First-principles data

ordered Mg₀.₅Zn₀.₅Se [Cm], +1.6% (100) biaxial strain, out-of-plane dimension fixed
functional: HSE06@PBE
computed smallest valence-to-conduction band gap at the same k-point: 2.761 eV

CsCdClI₂ [Pmmm], -0.5% (010) biaxial strain
functional: HSE06@PBE
computed smallest valence-to-conduction band gap at the same k-point: 2.546 eV

ordered In₀.₅Al₀.₅N [P3m1], +1% (0001) biaxial strain
functional: PBEsol
computed smallest valence-to-conduction band gap at the same k-point: 0.962 eV
experimental value: In0.5Al0.5N (alloy, wurtzite, P63mc): optical gap 2.56 eV (film, sputtered on sapphire, degenerate n-type 10^20-10^21 cm-3, Burstein-Moss shifted)

Al₄SnO₈ [C2/m], +1.5% (001) biaxial strain
functional: PBEsol
computed smallest valence-to-conduction band gap at the same k-point: 3.468 eV

HfPtS₂Se₂ [P2/m]
functional: HSE03
computed smallest valence-to-conduction band gap at the same k-point: 1.371 eV

lanthanum aluminate [I4/mcm]
functional: GW (G0W0 from PBE)
computed smallest valence-to-conduction band gap at the same k-point: 4.928 eV
experimental value: LaAlO3 (perovskite, R-3c): band gap 5.6 eV

CuPt-ordered Ga₀.₅Al₀.₅As [R3m], under 1 GPa
functional: r2SCAN
computed smallest valence-to-conduction band gap at the same k-point: 1.407 eV

T2-phase sodium niobate, +2% (110) biaxial strain, out-of-plane dimension fixed
functional: PBEsol
computed smallest valence-to-conduction band gap at the same k-point: 1.594 eV
experimental value: unstrained NaNbO3 (Pbcm): smallest direct gap 4.45 eV (295 K, spectroscopic ellipsometry)